Computed values

When the (11$\bar{2}$0) face of InAlSbAs (P3m1, trigonal) (15.3 Å slab) is calculated with vdW-DF-C09 (remark: doubtful: it includes the strain energy of another functional's geometry), the γ$_{surf}$ is 0.6 J/m². When the (11$\bar{2}$0) face of CoPtCu (P3m1, trigonal) (4.0 Å slab) is calculated with GGA-PBEsol, the γ$_{surf}$ is 2.2 J/m². When MgCdZnCuO$_{4}$ (Pm, monoclinic) is calculated with SevenNet-l3i5 (machine-learned potential), the elastic-constant Debye temperature T$_{D}$ is 314.6 K. When Rb$_{4}$SeS (P4/mmm, tetragonal) is calculated with GGA-PBE, the average ε$_{∞}$ is 3.264 and the long-wavelength refractive index n$_{∞}$ averaged over polarisation directions is 1.807. We ran GGA-PBE on Hf5ZrN6 (P-62m) (remark: without LO-TO splitting) and found that its ω$_{max}$(Γ) is 631 cm-1. When InGa$_{2}$As$_{3}$ (Cm, monoclinic) is calculated with PBE0, the calculated energy band gap is 1.6 eV. When silver-site indium (In$_{Ag}$) in NaAg$_{2}$ (P6/mmm, hexagonal) (site fraction 1/18) is calculated with GGA-PBE, the D(E) averaged from about 0.4 eV below to about 0.4 eV above E$_{F}$ is 0.267 states/eV per atom. We ran GGA-PBEsol on a neutral tellurium vacancy (V$_{Te}$) in Ge$_{4}$TeSe$_{3}$ (R3m, rhombohedral) (32-atom simulation cell, with respect to the elemental phases) and found that its energy of formation is 1.6 eV. When the (010) surface of InAlPAs (Pm) (18.4 Å film) is calculated with GGA-PBE, the calculated smallest valence-to-conduction band gap at the same k-point is 1.328 eV. We ran PBEsol+D3 on selenium-site bismuth (Bi$_{Se}$) in InGaSeTe (R3m, rhombohedral) (ε$_{biaxial}$ = +1%, strain plane (0001) in the ordered-cell basis, doping level 1/7) and found that its calculated energy of the lowest unoccupied state relative to the highest occupied state is 0.000 eV. When the (010) face of Hf$_{2}$V$_{2}$CN$_{3}$ (C2/m, monoclinic) (7.7 Å slab) is calculated with GGA-PBEsol, the γ$_{surf}$ is 2.8 J/m². When Mg$_{8}$Te$_{3}$SSe$_{4}$ (R$\bar{3}$m, rhombohedral) is calculated with PET-OMAD-S (machine-learned potential), the atomic volume is 22 Å^3/atom. We ran GGA-PBEsol on cadmium-site zinc (Zn$_{Cd}$) (site 1 of 5) in Cd$_{5}$SeTe$_{4}$ (Cm, monoclinic) (site fraction 1/15) and found that its lattice constant a is 7.830 Å, its unit-cell parameter b is 4.521 Å, its lattice parameter c is 18.63 Å, its ⟨d⟩ from the doped site to its 4 NNs is 2.582 Å and its volumetric strain based on volume per atom is -1.293 %. We ran GGA-PBE on zinc-site iron (Fe$_{Zn}$) (site 2 of 3) in Mg$_{2}$Zn$_{3}$O$_{5}$ (Cm, monoclinic) (site fraction 1/9) (remark: doubtful: the moment doesn't fit the electron count, so bands are partly filled on this k-mesh) and found that its net μ$_{spin}$ per cell is 4.207 Bohr magnetons and its largest local magnetic moment (spin contribution) is 3.563 Bohr magnetons. We ran optB88-vdW on a neutral oxygen interstitial (O$_{i}$) in SnSi$_{2}$Ge$_{3}$ (P3m1, trigonal) (simulation box of 24 atoms) and found that its D(E) averaged from about 0.4 eV below to about 0.4 eV above E$_{F}$ is 0.074 states/eV per atom. We ran HSE06@PBE on an isolated sheet of ReAg$_{2}$Cl$_{6}$ (R$\bar{3}$, rhombohedral) (2 layers thick) and found that its largest local magnetic moment (spin contribution) is 2.147 Bohr magnetons. We ran GGA-PBE on neutral aluminum on the arsenic site (Al$_{As}$) in Al$_{4}$SbAs$_{3}$ (P$\bar{4}$3m, cubic) (32-atom simulation cell, with respect to the elemental phases) and found that its energy of formation is 3.1 eV. We ran GGA-PBE on the (11-20) surface of CsAsF6 (R-3) (7.4 Å film) and found that its E$_{vac}$ − E$_{VBM}$ is 9.2 eV. We ran GGA-PBEsol on the (001) surface of Na4IrO4 (I4/m) (7.0 Å film) and found that its γ$_{surf}$ is 0.5 J/m². In experiments on SnSe2 (P-3m1), the electron affinity is 5.18 eV (n-type). We ran r2SCAN+rVV10 on a sheet of 1T-SnSe2 (P-3m1) (1 layer) and found that its electron affinity χ is 5.3 eV. We ran PET-OMat-S (machine-learned potential) on a neutral P vacancy (site 1 of 4) in B5NP4 (Cm) (30-atom cell, from the pure elements) and found that its energy of formation is 4.7 eV. We ran GFN1-xTB (tight binding) on Ag$_{2}$BrCl (P$\bar{4}$m2, tetragonal) and found that its ΔE$_{mix}$ vs. F$\bar{4}$3m AgBr and F$\bar{4}$3m AgCl is -8.985 meV per atom. When the (100) face of RuSeTe (Pmn2$_{1}$, orthorhombic) (9.8 Å slab) is calculated with HSE06 hybrid DFT (remark: doubtful: the step to a band edge, which was taken from another method's bands, may not hold here), the calculated smallest valence-to-conduction band gap at the same k-point is 0.895 eV. When neutral aluminum on the sulfur site (Al$_{S}$) (next to 3 Al and 1 Li) in LiAlS$_{2}$ (lithium aluminum disulfide) (P3m1, trigonal) (36-atom simulation cell, with respect to the elemental phases) is calculated with GGA-PBE, the energy of formation is 4.7 eV. When the (11$\bar{2}$0) face of TiTaC (P3m1, trigonal) (9.2 Å slab) is calculated with r2SCAN meta-GGA, the vacuum work function is 3.4 eV. We ran GGA-PBEsol on BeNi (P4/mmm, tetragonal) ((001) biaxial strain, ε$_{∥}$ = -0.8%) and found that its lattice constant a is 2.563 Å and its lattice parameter c is 2.618 Å. When selenium-site arsenic (As$_{Se}$) (next to 3 Pt) in Sn$_{2}$PtS$_{4}$Se$_{2}$ (P3m1, trigonal) (site fraction 1/8) is calculated with SevenNet-l3i5 (machine-learned potential) (remark: doubtful: it includes the strain energy of another functional's geometry), the substitutional energy is 0.4 eV. When a neutral calcium vacancy (V$_{Ca}$) in CaAg (Cmcm, orthorhombic) (24-atom host supercell, Ag-rich regime) is calculated with GGA-PBEsol, the energy of formation is 1.5 eV. When the (100) face of TiTaO$_{4}$ (I$\bar{4}$m2, tetragonal) (7.9 Å slab) is calculated with GGA-PBEsol, the D(E) averaged from about 0.2 eV below to about 0.2 eV above E$_{F}$ is 0.448 states/eV per atom, the DOS spin polarization near E$_{F}$ is 52.75 % and the largest local magnetic moment (spin contribution) is 0.541 Bohr magnetons. When Ge2SSe (alloy, Pnma) is measured, the ionisation energy is 5.6 eV (XPS). When a sheet of Ge2SSe (Pmc21) (1 layer) is calculated with GGA-PBE, the E$_{vac}$ − E$_{VBM}$ is 4.6 eV. When a substitutional lithium atom (Li$_{C}$) in a sheet of C (carbon) (2.08% Li doping) is calculated with r2SCAN meta-GGA (remark: doubtful), the electron affinity χ is 4.2 eV. When YZnAsO (P4/nmm, tetragonal) is calculated with GGA-PBE, the atomic volume is 17 Å^3/atom.